GaSb (I4mm), at 1.5 GPa; rVV10; mean atomic volume: 26.3 Å3/atom
γ-Ca2SiO4 (Pnma), +1% biaxial strain in the (100) plane; PET-OMat-S (machine-learned potential); mean atomic volume: 14.3 Å3/atom; vs experiment: unstrained Ca2SiO4 (Pnma): volume = 14.02 Å³/atom (diffraction)
ordered Hf0.5Ti0.5O2 (Pmn21), at 20 GPa; SCAN; mean atomic volume: 10.5 Å3/atom
PrYAl4 (F-43m), -1% biaxial strain in the (001) plane; PBE; mean atomic volume: 20.6 Å3/atom
Cu2SnO4 (Fd-3m); MACE-MPA-0 (machine-learned potential); mean atomic volume: 11.7 Å3/atom
Se (P3121); PBE+SOC (remark: doubtful: it relaxed to a cell whose proportions differ from the given one's by over 8%); mean atomic volume: 29.9 Å3/atom; vs experiment: volume = 26.10 Å³/atom (diffraction)
ordered Cd0.25Zn0.75S (Amm2); PBEsol; mean atomic volume: 20.6 Å3/atom
TiReS2Se2 (P3m1); LDA; mean atomic volume: 18.3 Å3/atom
Pt2AgCu3 (Pm); EAM (force field); mean atomic volume: 13.5 Å3/atom
LaZn2AlAs (P4/nmm); PBEsol; mean atomic volume: 19.8 Å3/atom
Fe3GaN (Pm-3m); LAK (remark: doubtful: a missing or small moment may come from starting with too little spin, or none); mean atomic volume: 10.5 Å3/atom
IrPd2NiGe2 (P-4m2), +1.2% uniaxial strain along [100]; MACE-MPA-0 (machine-learned potential); mean atomic volume: 15.0 Å3/atom
Sb (Im-3m); LDA; mean atomic volume: 25.5 Å3/atom; vs experiment: Sb (R-3m): volume = 29.99 Å³/atom (78 K, diffraction)
WTi3Si3Ge (Pm), +2.4% biaxial strain in the (001) plane; PBE; mean atomic volume: 15.7 Å3/atom
ordered NiSi0.75Ge0.25 (Pm), -0.75% biaxial strain in the (010) plane; PET-OMat-S (machine-learned potential); mean atomic volume: 12.5 Å3/atom
MgIn (P4/mmm); PBE; mean atomic volume: 23.5 Å3/atom; vs experiment: volume = 23.03 Å³/atom (diffraction)
B20 MnSi, -0.8% uniaxial strain along [111]; MACE-MPA-0 (machine-learned potential); mean atomic volume: 11.7 Å3/atom; vs experiment: unstrained MnSi (P213): volume = 11.82 Å³/atom (diffraction)
Ge3Si2C (Imm2), at 10 GPa; MACE-MPA-0 (machine-learned potential) (remark: doubtful: it relaxed to a cell whose proportions differ from the given one's by over 8%); mean atomic volume: 16.4 Å3/atom
Mo3ReS5Se3 (Pm), -0.75% biaxial strain in the (001) plane; GFN1-xTB (tight binding) (remark: doubtful: it relaxed to a cell whose proportions differ from the given one's by over 8%); mean atomic volume: 18.2 Å3/atom
KScZr2O6 (Pmm2), at 12 GPa; PET-OMAD-S (machine-learned potential); mean atomic volume: 12.8 Å3/atom
KIn2CP (P4mm), -2.25% biaxial strain in the (110) plane; r²SCAN; mean atomic volume: 24.6 Å3/atom
NaHgH3 (Pm-3m); r²SCAN; mean atomic volume: 12.4 Å3/atom
PtInAl (F-43m), +1.2% biaxial strain in the (001) plane; PBEsol; mean atomic volume: 19.6 Å3/atom
CsCl-type VFe; PBEsol; mean atomic volume: 11.4 Å3/atom; vs experiment: volume = 12.32 Å³/atom (diffraction)